Simulation summary

| Formula | Space group | Case | Theory | Remark | Calculated VBM–CBM gap [eV] | experiment |
|---|---|---|---|---|---|---|
| ordered PtS0.5Se0.5 | P-4m2 | uniaxial strain ∥ [110]: -3% | r²SCANh | - | 1.21 | - |
| Mg2Zn3CdS2Se4 | P1 | - | HSE06 | - | 2.85 | - |
| Li2Al | Cmcm | fixed Li2Ga cell | HSE06 | - | 0.00 | - |
| TiSnO4 | I4_1md | - | HSE06 | - | 3.43 | - |
| ordered Al0.75Ga0.25N | P6_3mc | - | GW (G0W0@HSE06) | - | 5.60 | Al0.75Ga0.25N (alloy, wurtzite, P63mc): band gap = 5.25 eV (film, 300 K, deep-UV photoluminescence) |
| YPdGa6 | P4/mmm | - | HSE06 | - | 0.00 | - |
| ordered Ge0.5Si0.5O2 | Cmmm | -0.8% isotropic strain within the (010) plane | HSE06 | - | 5.48 | - |
| TeO2 | Fdd2 | uniaxial strain ∥ [010]: -1% | HSE06 | - | 4.45 | unstrained TeO2 (α, P41212): optical gap = 3.75 eV |
| ilmenite-type MgTiO3 | - | - | AM05 | - | 3.70 | band gap = 3.7 eV (298 K) |
| Ba4PI4Br | C2/m | -0.8% isotropic strain within the (100) plane | vdW-DF2 | - | 1.57 | - |
| LaPtAs | P-6m2 | - | BLYP | - | 0.00 | - |
| MgRhZn | Amm2 | +3% isotropic strain within the (100) plane | PBEsol | - | 0.00 | - |
| BaMgSiSn2 | I-4m2 | fixed BaMgGaSn2 cell | MS2 | - | 0.00 | - |
| Zr2MoAu | P4/mmm | - | TPSS | - | 0.00 | - |
| SnCdS2 | R-3m | fixed SnHgS2 cell | HSE06 | doubtful: it relaxed to a cell whose proportions differ from the given one's by over 8% | 0.00 | - |
| Sc3TlIn2Te6 | C2/m | - | HSE06 | - | 0.21 | - |